Calculated properties

Compound; Space group; observed; Theory; Result
CaMg3(CO3)4; R32; -; hybrid DFT (HSE06); calculated direct band gap 7.04 eV
Ga2AlN3; Cmc21; Ga2AlN3 (alloy, P63mc): band gap = 4.09 eV (film, photoluminescence peak); hybrid DFT (HSE06); "calculated direct band gap 4.02 eV; mass per unit volume 5.23 g cm⁻³; E_hull (compound itself excluded from the hull) 2 meV atom⁻¹"
ZnIn2GeN4; Pc; -; hybrid DFT (HSE06); "calculated direct band gap 1.66 eV; calculated Eg (with SOC) 1.66 eV"
BiSbTe3; R3m; -; HSE06+D3; "calculated direct band gap 0.42 eV; calculated Eg (with SOC) 0.00 eV; mass per unit volume 7.55 g cm⁻³; E_hull (compound itself excluded from the hull) 4 meV atom⁻¹"
TlRe6Se8Cl3; P-1; -; hybrid DFT (HSE06); calculated direct band gap 2.16 eV
Mg3BiSb; P3m1; -; hybrid DFT (HSE06); "calculated direct band gap 1.03 eV; calculated Eg (with SOC) 0.00 eV"
RbCaAs; P4/nmm; -; hybrid DFT (HSE06); "calculated direct band gap 2.32 eV; calculated Eg (with SOC) 2.09 eV"
Na2BrCl; R-3m; -; hybrid DFT (HSE06); calculated direct band gap 5.53 eV
MgAu2F8; P21/c; -; hybrid DFT (HSE06); "calculated direct band gap 4.20 eV; calculated Eg (with SOC) 4.07 eV"
AgGaP2S6; C2; -; hybrid DFT (HSE06); calculated direct band gap 2.37 eV
MgZn3Te4; I-42m; MgZn3Te4 (alloy, F-43m): band gap = 2.4 eV (UV-vis-NIR transmittance); hybrid DFT (HSE06); "calculated direct band gap 2.35 eV; mass per unit volume 5.03 g cm⁻³; E_hull (compound itself excluded from the hull) 11 meV atom⁻¹"
Pd(BF4)F; P4/n; -; hybrid DFT (HSE06); calculated direct band gap 3.33 eV
CsBiZnTe3; Cmcm; -; hybrid DFT (HSE06); "calculated direct band gap 1.14 eV; calculated Eg (with SOC) 0.47 eV"
orthorhombic distrontium germanide; -; -; hybrid DFT (HSE06); "calculated direct band gap 0.79 eV; calculated Eg (with SOC) 0.78 eV"
Rb5YO4; Pbca; -; hybrid DFT (HSE06); calculated direct band gap 3.18 eV
rock-salt calcium telluride; -; optical gap = 4.1 eV, density = 4.33 g/cm³ (B1); HSEsol; "calculated direct band gap 3.43 eV; calculated Eg (with SOC) 1.87 eV; mass per unit volume 4.41 g cm⁻³; E_hull (compound itself excluded from the hull) -952 meV atom⁻¹"
BiMgO3; R3; -; hybrid DFT (HSE06); calculated direct band gap 2.61 eV
α-tin monosulfide; Pnma; smallest direct gap = 1.3 eV (orthorhombic), band gap = 1.06 eV (single crystal, 300 K, indirect, XPS and IPES); hybrid DFT (HSE06); "calculated direct band gap 1.36 eV; calculated Eg (with SOC) 1.14 eV"
KNa2CuO2; I4mm; -; hybrid DFT (HSE06); calculated direct band gap 3.72 eV
pyrochlore Lu2Ti2O7; Fd-3m; -; hybrid DFT (HSE06); "calculated direct band gap 4.36 eV; calculated Eg (with SOC) 4.32 eV"
KBiO2; C2/c; -; hybrid DFT (HSE06); "calculated direct band gap 2.87 eV; calculated Eg (with SOC) 2.83 eV; mass per unit volume 5.90 g cm⁻³; E_hull (compound itself excluded from the hull) -37 meV atom⁻¹"
Zn4Se3S; R3m; -; hybrid DFT (HSE06); calculated direct band gap 2.52 eV
Cd3Se2S; Cc; -; hybrid DFT (HSE06); "calculated direct band gap 1.69 eV; calculated Eg (with SOC) 1.59 eV"
indium oxyhydroxide; Pmn21; optical gap = 3.7 eV (at an unstated temperature, by diffuse reflectance, on a powder), density = 6.25 g/cm³ (X-ray density); HSE06+D3; "calculated direct band gap 3.71 eV; calculated Eg (with SOC) 3.71 eV; mass per unit volume 6.26 g cm⁻³; E_hull (compound itself excluded from the hull) -4 meV atom⁻¹"